Simulation summary

According to MS2, a (11-20)-oriented surface of niobium phosphide (NbP) (space group P-6m2, #187) (4.9 Å film) has a density of electronic states g(E) within roughly 0.2 eV on either side of the Fermi level of 0.996 states/eV per atom.
At the SevenNet-0 (machine-learned potential) level, Al2In3As4P (space group Imm2, #44) shows a K0 of 54 GPa.
At the PBE level, cadmium replacing aluminum in AlSc2N3 (space group P-3m1, #164) (1 in 4) (remark: doubtful: it includes the strain energy of another functional's geometry) shows a substitution energy of 5.12 eV.
According to r2SCAN, sodium zinc antimonide (NaZnSb) (space group P4/nmm, #129) has a cell length a of 4.421 Å, a c lattice constant of 7.424 Å, a ρ_calc of 4.810 g/cm3, a mean nearest-neighbor separation of 2.916 Å and a shortest nearest-neighbor distance of 2.762 Å. Experimentally, it has a = 4.442 Å.
At the PBE+D3(BJ) level, W2Se3Te (space group P2_1/m, #11) shows a calculated bandgap energy of 0.68 eV.
At the LDA level, α-cristobalite silica(100) (10.1 Å film) shows an E_vac − E_CBM of 4.16 eV. Experiment gives SiO2 (amorphous) an electron affinity of 0.9 eV (298 K).
According to PBEsol, iridium replacing osmium in marcasite-type OsAs2 (under +0.5% of biaxial strain in the (010) plane, 1 in 8) has a cell length a of 5.455 Å, a lattice parameter b of 6.179 Å, a c lattice constant of 3.025 Å, an avg. dopant–NN distance (6 neighbors) of 2.487 Å and a lattice volume change on a per-atom basis of -0.041 %.
At the PBE level, Ga3AlAu2 (space group Pn-3m, #224) shows an E_form of -0.27 eV/atom.
At the HSE06@PBE level, a (11-20)-oriented surface of magnesium silicon nitride (MgSiN2) (space group R3m, #160) (4.6 Å film) shows an E_vac − E_CBM of 3.45 eV.
At the r2SCAN0 level, a neutral oxygen-site vacancy (next to 2 Zr) in PZT 50/50 (Pb2ZrTiO6) (space group Pmm2, #25) (30-atom cell) shows a calculated energy gap between occupied and unoccupied states of 2.293 eV.
According to LDA, B2 YMg has a density of electronic states g(E) within roughly 0.2 eV on either side of the Fermi level of 1.244 states/eV per atom and an average electron speed at the Fermi level of 3.074 10⁵ m/s.
At the optB86b-vdW level, a (0001)-oriented surface of aluminium sulfide (Al2S3) (space group R-3c, #167) (10.9 Å film) (remark: doubtful: it includes the strain energy of another functional's geometry) shows a γ_surf of 0.41 J m⁻².
At the PET-OMat-S (machine-learned potential) level, Zr2HfN3 (space group P-3m1, #164) shows an arithmetic mean of the Voigt and Reuss shear moduli of 131.8 GPa, a VRH Young's modulus of 334.2 GPa, an elastic stiffness c11 of 407.4 GPa, an elastic stiffness c12 of 143.9 GPa, an elastic stiffness c13 of 172.0 GPa and an elastic stiffness c33 of 372.3 GPa.
At the GLLB-SC level, a (110)-oriented surface of periclase (magnesium oxide) (4.5 Å film) shows a calculated bandgap energy of 4.70 eV. Experimentally, bulk MgO (Fm-3m) has a band gap of 7.8 eV.
According to LAK, AlGaP2(11-20) (space group R3m, #160) (11.7 Å film) (remark: doubtful: it includes the strain energy of another functional's geometry) has a γ_surf of 1.01 J m⁻².
According to HSE06@PBE, a (010)-oriented surface of HZO (HfZrO4) (space group Pc, #7) (10.1 Å film) has a calculated bandgap energy of 5.24 eV.